Simulation summary

At the DFT (r2SCAN) level, a Sn atom occupying an Al lattice site (Sn$_{Al}$) (site 1 of 2) in monocalcium aluminate [P2$_1$/m] (on 1 of 8 sublattice sites) shows a calculated widest gap near the Fermi level of 3.227 eV and a calculated gap between filled and empty levels of 0.486 eV.
According to revPBE0, AlIn$_2$ScN$_4$ [P3m1] has a calculated widest gap near the Fermi level of 2.711 eV and a calculated gap between filled and empty levels of 2.711 eV.
According to CAM-B3LYP, an In atom occupying a Sc lattice site (In$_{Sc}$) in zircon-type scandium vanadate [I4$_1$/amd] (on 1 of 8 sublattice sites) has a calculated widest gap near the Fermi level of 7.446 eV and a calculated gap between filled and empty levels of 7.446 eV. Measurements on undoped ScVO4 (I41/amd) find an optical gap of 3.49 eV (77 K, lowest band of the luminescence excitation spectrum).
At the hybrid DFT (HSE06) level, a Se atom occupying an O lattice site (Se$_{O}$) (site 3 of 3) in zirconium molybdate [C2/m] (on 1 of 48 sublattice sites) shows a calculated widest gap near the Fermi level of 2.619 eV and a calculated gap between filled and empty levels of 2.619 eV.
At the HISS level, CdAg$_2$GeS$_4$ [Pmn2$_1$] shows a calculated widest gap near the Fermi level of 2.374 eV and a calculated gap between filled and empty levels of 2.374 eV. In the lab, CdAg2GeS4 (Pna21) shows a band gap of 2.32 eV (UV/vis/NIR diffuse reflectance).
At the HSEsol level, Al$_4$GaB$_3$P$_8$ [Cm] shows a calculated widest gap near the Fermi level of 1.394 eV and a calculated gap between filled and empty levels of 1.394 eV.
At the r2SCANh level, AlCr$_3$Zn$_2$Se$_8$ [R$\bar{3}$m] shows a calculated widest gap near the Fermi level of 1.470 eV, a calculated gap between filled and empty levels of 1.470 eV and a largest spin moment on one atom of 3.088 μB.
According to DFT (r2SCAN), a neutral Te-site vacancy (site 2 of 3) in Zn8SSeTe6 [#25] (32-atom cell) has a calculated widest gap near the Fermi level of 1.893 eV and a calculated gap between filled and empty levels of 1.893 eV.
According to HSEsol, a neutral O vacancy (V$_{O}$) (next to 2 Pt and 1 Sn) in a sheet of PtSnO$_4$ (36-atom supercell) has a calculated widest gap near the Fermi level of 2.281 eV and a calculated gap between filled and empty levels of 2.281 eV.
At the hybrid DFT (HSE06) level, Cl substituting for O (site 3 of 3) in La2ZnTiO6 [P21/c] (1 in 24) shows a calculated widest gap near the Fermi level of 2.895 eV, a calculated gap between filled and empty levels of 1.905 eV, a net spin moment of the cell of 1 μB and a largest spin moment on one atom of 0.701 μB. Experimentally, undoped La2ZnTiO6 (P21/c) has a band gap of 3.9 eV (powder, diffuse reflectance).
According to r2SCANh, neutral antisite Lu on the La sublattice (Lu$_{La}$) in Al$_2$LuLaO$_6$ [Imm2] (40-atom supercell) has a calculated widest gap near the Fermi level of 5.841 eV and a calculated gap between filled and empty levels of 5.841 eV.
At the BEEF-vdW level, a Zn atom occupying a S lattice site (Zn$_{S}$) in beta-gallium(II) sulfide [P6$_3$/mmc] (on 1 of 16 sublattice sites) shows a calculated widest gap near the Fermi level of 0.367 eV and a calculated gap between filled and empty levels of 0.000 eV. As measured, undoped GaS (P63/mmc) has a band gap of 2.5 eV.
At the DFT (r2SCAN) level, a neutral O interstitial in Mg2Cd4S3Se3 [P3m1] (36-atom cell) shows a calculated widest gap near the Fermi level of 1.515 eV and a calculated gap between filled and empty levels of 1.515 eV.
According to hybrid DFT (HSE06), a Ga atom occupying a Ge lattice site (Ga$_{Ge}$) (next to 1 S) in ordered GeS$_{0.5}$Te$_{0.5}$ [Pmc2$_1$] (on 1 of 16 sublattice sites) has a calculated widest gap near the Fermi level of 0.442 eV and a calculated gap between filled and empty levels of 0.000 eV.
At the DFT-LDA level, InGa3Al2P6 [Pmm2] shows a calculated widest gap near the Fermi level of 1.353 eV and a calculated gap between filled and empty levels of 1.353 eV.
According to DFT (r2SCAN), Hf substituting for Ti in Ag4TiTe4 [I-42m] (1 in 4) has a calculated widest gap near the Fermi level of 1.204 eV and a calculated gap between filled and empty levels of 1.204 eV.
According to rev-vdW-DF2, 2H-tin(IV) sulfide has a calculated widest gap near the Fermi level of 1.155 eV and a calculated gap between filled and empty levels of 1.155 eV. In the lab, it shows a band gap of 2.2 eV (CdI2 type, berndtite).
According to hybrid DFT (HSE06), an Au atom occupying a Zn lattice site (Au$_{Zn}$) in LiNbO3-type zinc metagermanate (on 1 of 8 sublattice sites) has a calculated widest gap near the Fermi level of 2.021 eV, a calculated gap between filled and empty levels of 2.021 eV, a net spin moment of the cell of 1 μB and a largest spin moment on one atom of 0.571 μB.
At the DFT (PBEsol) level, a neutral scandium monovacancy (V_Sc) in Na2YScSe4 [No. 10] (32-atom cell) (remark: doubtful: the moment doesn't fit the electron count, so bands are partly filled on this k-mesh) shows a calculated widest gap near the Fermi level of 1.557 eV and a calculated gap between filled and empty levels of 0.000 eV.
At the HSE12s level, neutral F in an interstitial position (F$_{i}$) in W$_6$PCl$_{17}$ [Imm2] (24-atom supercell) (remark: doubtful: the cells may be in different spin or electronic states, so their differences needn't come from the stated change) shows a calculated widest gap near the Fermi level of 1.026 eV and a calculated gap between filled and empty levels of 1.026 eV.
At the hybrid DFT (HSE06) level, Ga4P3As [P2221] shows a calculated widest gap near the Fermi level of 2.136 eV and a calculated gap between filled and empty levels of 2.136 eV. In experiments on GaP0.75As0.25 (alloy, F-43m), the band gap is 2.12 eV (300 K, indirect, single-crystal epitaxial film, optical measurement).
According to DFT (PBEsol), a neutral Hf vacancy (V$_{Hf}$) in MnHf$_2$Ba$_3$O$_9$ [P$\bar{3}$m1] (30-atom supercell) (remark: doubtful: the moment doesn't fit the electron count, so bands are partly filled on this k-mesh) has a calculated widest gap near the Fermi level of 0.867 eV and a calculated gap between filled and empty levels of 0.000 eV.
At the hybrid DFT (HSE06) level, a neutral Cs vacancy in CsRbSb2S4 [C2] (32-atom cell) shows a calculated widest gap near the Fermi level of 2.470 eV and a calculated gap between filled and empty levels of 0.000 eV.
At the DFT (r2SCAN) level, AuFrCl$_3$ [I4/mmm] shows a calculated widest gap near the Fermi level of 1.823 eV and a calculated gap between filled and empty levels of 0.968 eV.
At the DD-r2SCANH level, CuNaRbP [P2$_1$/m] shows a calculated widest gap near the Fermi level of 1.867 eV and a calculated gap between filled and empty levels of 1.867 eV.
At the DD-r2SCANH level, SOD-zinc(II) oxide shows a calculated widest gap near the Fermi level of 3.421 eV and a calculated gap between filled and empty levels of 3.421 eV. In experiments on ZnO (hexagonal, P63mc), the band gap is 3.3 eV.
According to DFT (r2SCAN), a neutral P interstitial in GaAl5P3As3 [Pm] (24-atom cell) has a calculated widest gap near the Fermi level of 0.584 eV and a calculated gap between filled and empty levels of 0.000 eV.
At the DFT (r2SCAN) level, As substituting for P in Mg2PN3 [Cmc21] (8.33% As) (remark: doubtful: the cell isn't fully relaxed) shows a calculated widest gap near the Fermi level of 4.144 eV and a calculated gap between filled and empty levels of 4.144 eV. Experiment gives undoped Mg2PN3 (Cmc21) a band gap of 5.3 eV (powder, N K-edge X-ray emission and absorption spectroscopy).
According to HSE06+D3(BJ), scandium(III) selenide [R$\bar{3}$m] has a calculated widest gap near the Fermi level of 1.989 eV and a calculated gap between filled and empty levels of 1.989 eV. In the lab, Sc2Se3 (Fddd) shows a band gap of 2.13 eV.
At the DFT-LDA level, a Mg atom occupying a Bi lattice site (Mg$_{Bi}$) in GeBi$_2$Se$_4$ [R$\bar{3}$m] (on 1 of 8 sublattice sites) shows a calculated widest gap near the Fermi level of 0.537 eV and a calculated gap between filled and empty levels of 0.000 eV.
According to SCAN+rVV10, AlIn$_6$P$_2$As$_5$ [R3m] has a calculated widest gap near the Fermi level of 0.326 eV and a calculated gap between filled and empty levels of 0.326 eV.
At the DFT (r2SCAN) level, ordered In$_{0.625}$Ga$_{0.375}$As [Pm] shows a calculated widest gap near the Fermi level of 0.200 eV and a calculated gap between filled and empty levels of 0.200 eV.